Simulation summary

PET-OMat-S (machine-learned potential) gives SnGe in P-6m2 (under uniaxial strain of -0.75% in the [0001] direction) an atomic volume of 30 A^3/atom. HISS predicts that Ra₂ZnWO₆ in Fm-3m has an atomic volume of 14 A^3/atom. MACE-MPA-0 (machine-learned potential) predicts that Sc₂InSb in R-3m has an atomic volume of 26 A^3/atom. optB88-vdW predicts that TiGeO₄ in I-4m2 (-3.6% (110) biaxial strain) (remark: doubtful: the cell isn't fully relaxed) has an atomic volume of 11 A^3/atom. Experimentally, unstrained SiC (F-43m) has a volume of 10.35 Å³/atom (diffraction). LAK predicts that 3C-silicon carbide (+3% (111) biaxial strain) has an atomic volume of 11 A^3/atom. PET-OMAD-S (machine-learned potential) gives CsLiZnS2 in I-4m2 an atomic volume of 22 A^3/atom. vdW-DF3-opt1 predicts that Zr4CN3 in R-3m (at 6 GPa) has an atomic volume of 12 A^3/atom. SevenNet-l3i5+D3(BJ) (machine-learned potential) gives BiSeCl (bismuth selenochloride) in Pmmn an atomic volume of 29 A^3/atom. rVV10 predicts that ScSnSbTe₄ in R3m has an atomic volume of 33 A^3/atom. BLYP gives ZrRu₂Si in Fm-3m (under uniaxial strain of -1% in the [001] direction) an atomic volume of 16 A^3/atom. PBEsol gives LaNbGe in P4/nmm an atomic volume of 23 A^3/atom. In experiments on Ge (Fd-3m), the volume is 22.63 Å³/atom (298 K, diffraction). r2SCAN gives Ge in Cmcm an atomic volume of 23 A^3/atom. r2SCAN predicts that Rb4HCl3 in Cmmm has an atomic volume of 34 A^3/atom. Stillinger-Weber (force field) predicts that Hg₂SeTe in R3m has an atomic volume of 31 A^3/atom. HSE06 gives Y₂NiZnSi₂ in Pmm2 (under 5 GPa) an atomic volume of 18 A^3/atom. PET-MAD-S 1.6 (machine-learned potential) predicts that Ge₂STe in Cm (remark: doubtful: it relaxed to a cell whose proportions differ from the given one's by over 8%) has an atomic volume of 25 A^3/atom. HSE06 predicts that ScMg₆Y in P4/mmm has an atomic volume of 24 A^3/atom. PET-MAD-S 1.6 (machine-learned potential) gives Ca₂Br₃F in Pn-3m an atomic volume of 27 A^3/atom. r2SCAN predicts that BaPtZn₂Si in I4mm has an atomic volume of 21 A^3/atom. LDA gives GaInAsSb in P3m1 (+1.5% (11-20) biaxial strain) an atomic volume of 28 A^3/atom. r2SCAN gives In₂SeI₄ in I4/mmm an atomic volume of 41 A^3/atom. Experiment gives unstrained VRh3 (Pm-3m) a volume of 13.55 Å³/atom (diffraction). PET-MAD-S 1.6 (machine-learned potential) predicts that VRh₃ in Pm-3m (under uniaxial strain of -2.4% in the [001] direction) has an atomic volume of 13 A^3/atom. vdW-DF3-opt2 gives Ti₂PdTe₃Se₃ in R3 an atomic volume of 24 A^3/atom. r2SCAN predicts that vacancy-ordered double perovskite cesium tellurium iodide has an atomic volume of 47 A^3/atom.